DFT results

Task: estimate the PBEsol result for antifluorite potassium hexachloroplatinate.
Answer: static dielectric constant ε$_0$ 8.4

Q: What does PET-OMat-S (machine-learned potential) give for Cs$_2$CdSe$_2$O$_6$ [R$\bar{3}$m, no. 166] (ε$_{biax}$ = +0.75% in the (10$\bar{1}$0) plane)?
A: The energy relative to the unstrained structure is 0.348 meV per atom and the half-trace of the in-plane stress tensor (compression negative) is 0.377 GPa.

Q: What does PET-OMat-S+D3(BJ) (machine-learned potential) give for InAlGa2As2Bi2 [Pm] (+1.2% shear strain between [001] and [010])?
A: The energy relative to the unstrained structure is 0.257 meV per atom and the τ$_{shear}$ is 0.256 GPa.

Q: What does MACE-MPA-0 (machine-learned potential) give for SrHfS3 [Pm-3m]?
A: The incompressibility is 74 GPa.

Q: What does PBE+D3(BJ) give for TaMo$_3$S$_8$ [P$\bar{6}$m2, no. 187]?
A: The cell parameter a is 3.188 angstrom, the lattice parameter c is 24.04 angstrom, the density is 5.692 g/cm3, the average distance from each atom to its closest neighbor is 2.416 angstrom, the minimum first-shell distance around Mo is 2.406 angstrom and the longest Mo bond length in the first coordination shell is 2.407 angstrom.

Task: estimate the LDA result for ZrSi$_5$N$_8$ [Pm, no. 6].
Answer: calculated minimum direct band gap 2.586 eV

Task: estimate the r2SCAN+D4 result for RbAu4In6 [P-6m2].
Answer: electronic DOS in a window of about ±0.4 eV centered on the Fermi energy 0.324 states/eV per atom

Task: estimate the r2SCAN+D3(BJ)-ATM result for MoSSe [P-6m2].
Answer: elastic tensor component C$_{33}$ 43.80 GPa, elastic tensor component C$_{44}$ 14.18 GPa and Poisson's ratio (Voigt–Reuss–Hill average) 0.218

Q: What does PBEsol give for a 2D slab of carbon (C) (uniaxially strained in-plane by +2.25%, normal to a shortest lattice vector)?
A: The average distance from each atom to its closest neighbor is 1.426 angstrom, the height difference Δz between the highest and lowest atoms is 0.000 angstrom, the minimum first-shell distance around C is 1.426 angstrom, the longest C bond length in the first coordination shell is 1.446 angstrom and the transverse in-plane strain ε$_{trans}$ is -0.369 %.

Q: What does PET-OMAD-S+D3(BJ) (machine-learned potential) give for In3Ga2AlAsN5 [P3m1]?
A: The volume is 14.6 Å³ per atom.

Q: What does PBEsol give for Rb$_2$LiMnF$_6$ [Fm$\bar{3}$m, no. 225] (using the K$_2$LiMnF$_6$ cell parameters)?
A: The net spin moment is 0.40 Bohr magnetons per atom.

Experiment gives Pt (Fm-3m) a C11 of 347 GPa (fcc), a C12 of 251 GPa (cubic, single crystal, 298 K), a Poisson's ratio of 0.39 and a longitudinal speed of sound of 3.96 km/s (298 K).
Q: What does PBE give for Pt [Fm-3m] (remark: doubtful)?
A: The elastic tensor component C$_{11}$ is 302.0 GPa, the elastic tensor component C$_{12}$ is 217.9 GPa, the Poisson's ratio (Voigt–Reuss–Hill average) is 0.398 and the longitudinal sound velocity v$_l$ (polycrystalline) is 3.916 km/s.

In experiments on unstrained CoFe (phase not stated), the band gap is 0 eV (metallic, no gap).
Task: estimate the PBEsol result for CoFe [Pmm2, no. 25] (ε$_{biax}$ = -3% in the (001) plane).
Answer: calculated band gap 0.00 eV

Q: What does r2SCAN give for hexagonal Al₂GaInN₄ [P6̄m2, No. 187] (at p = 8 GPa)?
A: The cell parameter a is 3.421 angstrom, the lattice parameter c is 8.764 angstrom, the density is 5.505 g/cm3, the average distance from each atom to its closest neighbor is 1.975 angstrom, the minimum first-shell distance around In is 1.975 angstrom and the longest In bond length in the first coordination shell is 1.975 angstrom.

Q: What does PBEsol give for cubic lead scandium niobate?
A: The reciprocal of the direction-averaged inverse hole effective mass is 0.447 m0.

Task: estimate the PBEsol result for Fe2Co6NiSi3 [I4/mmm] (-2% uniaxial strain along [100]).
Answer: volume 10.5 Å³ per atom

Task: estimate the vdW-DF result for WC-type tantalum nitride (uniaxially strained by +2.4% along [1$\bar{1}$00]).
Answer: lowest Γ-point phonon frequency excluding acoustic modes (imaginary reported as negative) 471.9 1/cm

Q: What does MACE-MPA-0 (machine-learned potential) give for Pb$_4$C$_3$Ge [P$\bar{4}$3m, no. 215] (remark: without LO-TO splitting)?
A: The top zone-centre optical mode is 377 1/cm.

Q: What does PBE give for CoFe$_3$B$_4$ [Pm, no. 6] (ε$_{biax}$ = -3.6% in the (010) plane)?
A: The cell parameter a is 3.828 angstrom, the b is 3.105 angstrom, the lattice parameter c is 5.175 angstrom, the density is 7.281 g/cm3, the average distance from each atom to its closest neighbor is 1.950 angstrom and the minimum first-shell distance around B is 1.848 angstrom.

In experiments on unstrained HfO2 (P21/c), the highest zone-centre phonon is 773 cm⁻¹ (Raman scattering).
Task: estimate the PBE result for rutile HfO2 [P42/mnm] (+1.2% biaxial strain in the (001) plane) (remark: without LO-TO splitting).
Answer: top zone-centre optical mode 756 1/cm

Task: estimate the LDA result for Ge2Sc2Te5 [P-3m1].
Answer: reciprocal of the direction-averaged inverse hole effective mass 0.808 m0

Task: estimate the PBE result for MgZnO$_2$ [C2/m, no. 12].
Answer: closest interatomic contact involving zinc 2.151 angstrom

Q: What does PBEsol give for a sheet of SnSe (on the lattice of GeSe)?
A: The IP is 4.12 eV.

Task: estimate the PBEsol result for BaSrZr$_2$O$_6$ [P4/mmm, no. 123] ([100], [001] shear strain component = +1.8%) (remark: doubtful: the result may have an error that comes from the set-up or the analysis).
Answer: electron band mass 0.49 m0

In experiments on LiBr (Fm-3m), the Poisson's ratio is 0.253 (rock salt, 295 K, Hill average of single-crystal elastic constants, ultrasonic pulse), the longitudinal speed of sound is 3.624 km/s (rock salt, 295 K, Hill average of single-crystal elastic constants, ultrasonic pulse), the transverse speed of sound is 2.059 km/s (rock salt, 300 K, Hill average of single-crystal elastic constants, ultrasonic pulse) and the Debye temperature is 247.8 K (rock salt, 300 K, from elastic constants, Hill average of room-temperature elastic constants).
Q: What does r2SCAN give for rock-salt LiBr [Fm-3m]?
A: The Poisson's ratio (Voigt–Reuss–Hill average) is 0.238, the longitudinal sound velocity v$_l$ (polycrystalline) is 3.699 km/s, the polycrystalline transverse sound velocity is 2.169 km/s and the Debye temperature from elastic wave velocities is 262.4 K.

As measured, unstrained NbC (NaCl type, Fm-3m) has a bulk modulus of 311 GPa.
Q: What does PBEsol give for niobium carbide (NbC) [Fm$\bar{3}$m, no. 225] (using the VC cell parameters)?
A: The incompressibility is 758 GPa.

Q: What does WC give for CsKY$_2$Cd$_2$N$_4$ [I$\bar{4}$2m, no. 121]?
A: The calculated minimum direct band gap is 1.158 eV.

Task: estimate the PBE result for TiCoCu$_2$ [P4mm, no. 99] (remark: doubtful).
Answer: electronic DOS in a window of about ±0.2 eV centered on the Fermi energy 0.546 states/eV per atom

Task: estimate the PBE result for NaAlNb$_2$O$_6$ [P4/mmm, no. 123] (at 10 gigapascals).
Answer: volume 12.1 Å³ per atom

Q: What does HSE06 give for Y$_2$PbZrO$_6$ [R32, no. 155]?
A: The calculated minimum direct band gap is 2.995 eV.

Task: estimate the PBE result for MnFeNi$_2$ [P4/mmm, no. 123].
Answer: electronic DOS in a window of about ±0.2 eV centered on the Fermi energy 1.229 states/eV per atom, avg. Fermi velocity v$_F$ 2.655 10⁵ m/s and maximum local spin moment 2.761 μB

Task: estimate the GW (G0W0@PBE) result for SrIn$_2$P$_2$ [P6$_3$/mmc, no. 194].
Answer: calculated band gap 0.87 eV